beta-SiC, (111) plane strained biaxially by +3%
functional: LDA
calculated electronic band gap: 1.2 eV
experiment: unstrained SiC (cubic 3C zincblende, F-43m): band gap = 2.4 eV

monoclinic WO3 in P21/c, +1% uniaxial strain along [010]
functional: HSE06
remark: doubtful: the cells may differ in a second way, such as a distortion that only some of them made, so their differences needn't come from the stated change
calculated electronic band gap: 2.6 eV
experiment: unstrained WO3 (P21/c): band gap = 2.7 eV